Crystal, Space group, Functional, Bulk modulus B0 [GPa], experimental value
cubic Cu2 Mn3 O8 Zn1, P4_332, r2SCAN+rVV10, 182, -
Ca4TiAs4, P-43n, DFT-r2SCAN, 52, -
triclinic B48 Mn3 Si8 Ti1, P1, DFT-r2SCAN, 174, -
La4SbO4I, P2/m, r2SCAN+D4, 81, -
triclinic C12 Ca5 Fe4 Mg1 O36, P-1, DFT-r2SCAN, 55, -
FePd2Be3, P4/mmm, DFT-PBEsol, 196, -
triclinic As1 Bi1 Ca1 Cl2 O4, P-1, r2SCAN+rVV10, 31, -
tetragonal Ba2 Co1 N1, I4/mcm, DFT-r2SCAN, 45, -
orthorhombic bismuth orthovanadate (BiVO4), Ama2, DFT-r2SCAN, 54, BiVO4 (C2/c): bulk modulus = 150 GPa
cubic calcium titanium trioxide, Pm-3m, DFT-r2SCAN, 195, "CaTiO3 (perovskite, Pnma): bulk modulus = 177 GPa (adiabatic)"
cubic Fe4 Hf1 Nb1, F-43m, DFT-r2SCAN, 163, -
monoclinic ordered ReBr0.5Cl3.5, P2/c, r2SCAN+rVV10, 18, -
monoclinic Fe2 Ga1 Mn1 O12 Y4, P2_1/c, DFT-r2SCAN, 187, -
tetragonal calcium tetraboride (CaB4), P4/mbm, DFT-r2SCAN, 149, -
tetragonal Al2 Fe3, I4_1/amd, DFT-r2SCAN, 145, -
Rb2MgBr4, I4/mmm, r2SCAN+rVV10, 21, -
zinc-blende lithium chloride, -, r2SCAN+rVV10, 28, "LiCl (rocksalt, Fm-3m): bulk modulus = 29.8 GPa (298 K, isothermal, from compiled compressibilities)"
orthorhombic Ba2 O1 Se1, Pmmn, r2SCAN+rVV10, 47, -
scheelite-type LuVO4, I41/a, DFT-r2SCAN, 166, "LuVO4 (I41/amd): bulk modulus = 147 GPa (powder, high-pressure X-ray diffraction in methanol-ethanol)"
InS, Pnnm, DFT-r2SCAN, 27, -
hexagonal Be4 Fe1 Ti1, P6_3mc, DFT-r2SCAN, 130, -
orthorhombic O3 Si1 V1, Cmcm, r2SCAN+U, 204, -
SbAsTe2Se, C2/m, r2SCAN+rVV10, 28, -
rhombohedral Al1 Co1 O3, R-3, r2SCAN+U, 262, -